First-principles data

In2Al6As6BiSb (Cm, no. 8), strained +1.5% in shear between [100] and [010] by r²SCAN → theoretical lowest direct band-gap energy E_dir 0.457 eV
ordered Mg0.25Hg0.75S (R3m, no. 160), under biaxial strain of +4.5% in the (11-20) plane, other dimensions fixed by HSE06 → theoretical lowest direct band-gap energy E_dir 0.690 eV
Ge2H4O2SSe (Pc, no. 7), P = 4 GPa by RS-DDH → theoretical lowest direct band-gap energy E_dir 4.387 eV
Cu2ZnSnS4 (I-4), at 8 GPa by HSE06 → theoretical lowest direct band-gap energy E_dir 1.719 eV, harmonic mean of the directional hole effective masses 0.426 m₀
Ga2MgSSe3 (P1, no. 1), uniaxial [001] strain of -1% by r2SCANh → theoretical lowest direct band-gap energy E_dir 3.171 eV
ZrCu2Te3 (P21/m, no. 11) by HSE12s → theoretical lowest direct band-gap energy E_dir 0.491 eV
CdHg2Te3 (Cmc21) by r2SCANh → theoretical lowest direct band-gap energy E_dir 0.549 eV
zircon-type lutetium vanadate by AM05 → theoretical lowest direct band-gap energy E_dir 2.965 eV; vs experimental value: band gap = 3.87 eV (luminescence excitation spectra)